Calculated properties

Formula  Symmetry  Theory  Remark  Top optical phonon [cm⁻¹]  experiment
Li11ZrSb5  #8  r2SCAN meta-GGA  without LO-TO splitting  412  -
Y3InO6  #206  r2SCAN meta-GGA  without LO-TO splitting  587  -
double perovskite barium magnesium tungstate  #225  r²SCAN0  without LO-TO splitting  850  highest zone-centre phonon = 807 cm⁻¹ (300 K, Raman spectroscopy)
MgCdSi2P4  #82  r²SCANh  without LO-TO splitting  488  -
K3GaS3  #14  r2SCAN meta-GGA  without LO-TO splitting  365  -
Cu2InBSe4  #82  r2SCAN meta-GGA  without LO-TO splitting  519  -
BaAuO2  #12  r²SCANh  without LO-TO splitting  619  -
Mg2GaSbO6  #146  r2SCAN meta-GGA  without LO-TO splitting  693  -